DFT results

alpha-cristobalite-like CO2 / DFT-PBEsol / electron effective mass m* 0.91 m₀
rhombohedral PdRuSi4 (R-3m) / PET-OMat-S (machine-learned potential) / wavenumber of the lowest-lying optical phonon at the Brillouin zone centre (negative if imaginary) 59.31 cm^-1
monoclinic AlGaO3 (Cm), +2% [001] uniaxial strain / PET-MAD-S 1.6 (machine-learned potential) / volume per atom 10.0 Å³ per atom
CdCl2 (R-3m), -1.5% uniaxial strain along [1-100] / LAK / theoretical band gap Eg 4.36 eV; vs measured: unstrained CdCl2 (R-3m): band gap 6.4 eV (single crystal, near-normal-incidence reflectance)
BiCl3, two-dimensional structure, in-plane uniaxial ε = +1.6%, ⊥ shortest lattice translation / DFT-PBE / electron affinity χ 4.45 eV
hexagonal BaGeO3 (P63/mmc) / rigid-ion Morse (force field) / volume per atom 14.7 Å³ per atom
tetragonal ZrSi3O8 (P-4m2), -1.5% isotropic strain within the (001) plane / rigid-ion Morse (force field) / strain energy per atom 2.626 meV per atom / ⟨σ∥⟩ (tension positive) -1.391 GPa
monoclinic MoTiMn2O7 (Cm) / r2SCANh / theoretical band gap Eg 1.36 eV
LiNbO3 (Pnma) / DFT (LDA) / theoretical smallest direct gap 2.602 eV; vs measured: LiNbO3 (R3c): smallest direct gap 4.0 eV (single crystal, 298 K, direct transition)
Sr3Co2O5Cl2 (I4/mmm), +2% biaxial strain in the (001) plane / DFT-PBEsol (remark: doubtful) / net magnetic moment μ 0.33 μB per atom
trigonal InBN2 (P3m1) / LAK / electron effective mass m* 0.19 m₀
Bi2S3, two-dimensional structure / DFT-PBE / ionization potential (IP) 6.47 eV
tetragonal BiCaBa (I4/mmm) / DFT-PBE / bulk modulus B0 23 GPa
cubic CrLaO3 (Pm-3m) / DFT-PBEsol (remark: not the ground state) / net magnetic moment μ 0.60 μB per atom
chalcopyrite InLiTe2 / DFT-PBEsol / volume per atom 32.9 Å³ per atom
tetragonal TaYO4 (P-4m2) / DFT-PBE (remark: without LO-TO splitting) / highest optical phonon frequency at Γ 654 cm^-1; vs measured: TaYO4 (C2/c): highest zone-centre phonon 825 cm⁻¹ (powder, Raman at room temperature)
trigonal MoCrN2 (P-3m1), +3% isotropic strain within the (0001) plane / PET-MAD-S 1.6 (machine-learned potential) / strain energy per atom 22.85 meV per atom / ⟨σ∥⟩ (tension positive) 12.88 GPa
hexagonal ReB2, at 6 GPa / SevenNet-l3i5 (machine-learned potential) / volume per atom 9.0 Å³ per atom; vs measured: ReB2 (P63/mmc) at ambient pressure: volume 9.08 Å³/atom (diffraction)
rhombohedral TaZrCSi (R3m), at 3 GPa / DFT-PBE / density of electronic states g(E) within roughly 0.2 eV on either side of the Fermi level 0.631 states/eV per atom / average Fermi velocity 4.127 10⁵ m/s
tetragonal Mg3Pb3S2Se4 (P4mm) / DFT-HSE06 / theoretical band gap Eg 1.55 eV
cubic RbH (Fm-3m), at the lattice parameters of CsH / DFT-HSE06 / theoretical band gap Eg 3.59 eV; vs measured: unstrained RbH (Fm-3m): band gap 4.91 eV (powder, optical transmission)
BiSbSeTe2, two-dimensional structure, in-plane uniaxial ε = +3.2%, ⊥ shortest lattice translation / MACE-MPA-0 (machine-learned potential) / strain energy per atom 4.754 meV per atom / uniaxial stress (tension positive) 1.483 N/m
tetragonal CoCrBi2O6 (P4mm) / DFT-PBEsol / net magnetic moment μ 0.30 μB per atom
trigonal InZr2S3 (P-3m1) / DFT-PBEsol (remark: doubtful: it includes the strain energy of another functional's geometry) / formation energy from the elements -1.31 eV atom⁻¹